{"formula": "FrAuSe", "sg": "Cmcm", "case": "(100) surface, 3.6 Å film", "xc": "sX-LDA", "remark": "doubtful: it includes the strain energy of another functional's geometry", "surface energy [J/m2]": 0.2}
{"formula": "iron palladium antimonide (Fe2Pd8Sb)", "sg": "#12", "case": "(100) face, slab thickness = 6.7 Å", "xc": "HSE", "magnetic moment [μB/atom]": 0.8}
{"formula": "Sc-Ti-Pd compound ScTiPd2", "sg": "#123", "xc": "GGA-PBEsol", "remark": "without LO-TO splitting", "highest zone-center phonon [cm-1]": 250}
{"formula": "Au-Ag-Zn compound Au2AgZn", "sg": "#123", "case": "(110) face, slab thickness = 8.5 Å", "xc": "PET-MAD-S 1.6 (machine-learned potential)", "surface energy [J/m2]": 1.0}
{"formula": "lead tin selenide (PbSnSe3)", "sg": "#5", "xc": "GGA-PBEsol", "volume [Å³/atom]": 30}
{"formula": "4H-tin disulfide", "case": "boron atom occupying a tin lattice site, 1 in every 8 substituted", "xc": "rev-vdW-DF2", "remark": "doubtful: it includes the strain energy of another functional's geometry", "substitution energy [eV]": 2.6}
{"formula": "Mg2SiO4", "sg": "Fd-3m", "case": "Bi substituting for Mg, 25% Bi", "xc": "GGA-PBEsol", "remark": "doubtful: the moment doesn't fit the electron count, so bands are partly filled on this k-mesh", "net spin moment of the cell [μB]": 0.787, "largest spin moment on one atom [μB]": 0.147}
{"formula": "As5 Mo4 P3", "sg": "#8", "case": "neutral phosphorus on the molybdenum site (next to 5 As and 3 P), 36 atoms/cell", "xc": "r²SCAN", "mean outward shift of the defect site's first shell of neighbours [Å]": 0.067, "largest shift of a host atom [Å]": 0.191}
{"formula": "zirconium tantalum tin selenide (Zr2TaSnSe8)", "sg": "#6", "case": "two-dimensional crystal, thickness of 2 layers", "xc": "r²SCAN+D3(BJ)", "density of states within about 0.2 eV of the Fermi level [states/eV per atom]": 0.250}
{"formula": "Sb1 Se1", "sg": "#12", "case": "two-dimensional crystal, 1L nanosheet", "xc": "rev-vdW-DF2", "cleavage energy [J/m2]": 0.4}
{"formula": "cadmium mercury zinc sulfide (Cd4Hg3ZnS8)", "sg": "#6", "case": "neutral mercury vacancy (site 1 of 3), 32 atoms/cell", "xc": "r²SCAN", "calculated widest gap near the Fermi level [eV]": 1.124, "calculated gap between filled and empty levels [eV]": 0.000}
{"formula": "Pd-Cu-Zn-Al compound PdCuZnAl", "sg": "#99", "case": "neutral aluminum on the palladium site, 32-atom host supercell, chemical potentials taken from the elemental phases", "xc": "GGA-PBEsol", "remark": "doubtful", "formation energy [eV]": 1.6}
{"formula": "potassium niobium bismuth oxide (K3Nb2BiO9)", "sg": "#164", "case": "neutral niobium vacancy, 30-atom host supercell, chemical potentials taken from the elemental phases", "xc": "r²SCAN", "formation energy [eV]": 17.7}
{"formula": "Zr-Fe-Cu compound Zr3Fe2Cu", "case": "(110)-oriented film, thickness of about 9 Å, with substitution of the outermost Cu by Zn", "xc": "HSE", "density of states within about 0.2 eV of the Fermi level [states/eV per atom]": 0.597}
{"formula": "BaSrMn2F12", "sg": "R-3m", "xc": "LDA", "magnetic moment [μB/atom]": 0.4}
{"formula": "Ag-Cu compound Ag4Cu5", "sg": "#2", "xc": "HSE", "calculated band gap [eV]": 0.0}
{"formula": "YRh2GaSi", "sg": "P4/nmm", "case": "Zr substituting for Y, 1 in 8", "xc": "rev-vdW-DF2", "remark": "doubtful: it includes the strain energy of another functional's geometry", "substitution energy [eV]": 0.8}
{"formula": "Fe-Ni compound FeNi2", "sg": "#189", "xc": "GGA-PBEsol", "density of states within about 0.4 eV of the Fermi level [states/eV per atom]": 1.010, "spin polarisation near the Fermi level [%]": -37.84, "largest spin moment on one atom [μB]": 2.652}
{"formula": "Ti-Pt-Au compound TiPtAu", "sg": "#107", "xc": "HSE", "remark": "doubtful: it includes the strain energy of another functional's geometry", "formation energy [eV/atom]": -0.8}
{"formula": "Pd-Cu-Ga compound PdCuGa", "case": "(100)-oriented film, thickness of about 8 Å, with substitution of the outermost Cu by Pt", "xc": "GGA-PBEsol", "work function [eV]": 4.8}
{"formula": "Bi1 O8 Sb1 Sc2 (010) surface", "sg": "#65", "case": "slab thickness = 6.9 Å", "xc": "HISS", "remark": "doubtful: it includes the strain energy of another functional's geometry", "surface energy [J/m2]": 0.7}
{"formula": "V-W-Ru compound V4WRu", "sg": "#123", "case": "(101) face, slab thickness = 11.3 Å", "xc": "vdW-DF3-opt1", "density of states within about 0.2 eV of the Fermi level [states/eV per atom]": 0.879}
{"formula": "potassium tantalate (11-20) surface", "sg": "#148", "case": "slab thickness = 8.1 Å", "xc": "r²SCAN", "electron affinity [eV]": 2.1}
{"formula": "Sc4PtNi2Au", "sg": "R-3m", "case": "(11-20) surface, 9.1 Å film", "xc": "GGA-PBEsol", "surface energy [J/m2]": 1.3}
{"formula": "iron aluminum silicide (Fe3Al2Si3)", "sg": "#2", "xc": "DD-r²SCANH", "calculated widest gap near the Fermi level [eV]": 0.684, "calculated gap between filled and empty levels [eV]": 0.684, "lab value": "band gap 0.18 eV (polycrystal, Arrhenius plot of resistivity)"}
{"formula": "ScZrTaO6", "sg": "P42nm", "case": "(100) surface, 7.2 Å film", "xc": "WC", "ionization potential [eV]": 7.4}
{"formula": "potassium niobium tin oxide (K2NbSnO6)", "sg": "#225", "case": "arsenic atom occupying a tin lattice site, 1 in every 4 substituted", "xc": "GGA-PBEsol", "substitution energy [eV]": 0.4}
{"formula": "scheelite-type lutetium orthovanadate", "case": "lanthanum atom occupying a vanadium lattice site, doped with 25% lanthanum", "xc": "r²SCAN", "net spin moment of the cell [μB]": 2, "largest spin moment on one atom [μB]": 0.680}
{"formula": "Rb3O4F", "sg": "I4/mmm", "case": "(100) surface, 4.0 Å film", "xc": "r²SCAN+D3(BJ)", "density of states within about 0.2 eV of the Fermi level [states/eV per atom]": 1.524}
{"formula": "scandium indium gallium nitride (ScIn2Ga2N5)", "sg": "#8", "xc": "LDA", "electron effective mass [m_e]": 0.20}
{"formula": "Au12Ge", "sg": "Im-3", "xc": "HISS", "calculated band gap [eV]": 0.0}
{"formula": "magnesium nickel silicide (MgNiSi)", "sg": "#139", "case": "neutral silicon on the magnesium site, 30-atom host supercell, chemical potentials taken from the elemental phases", "xc": "GGA-PBEsol", "formation energy [eV]": 0.6}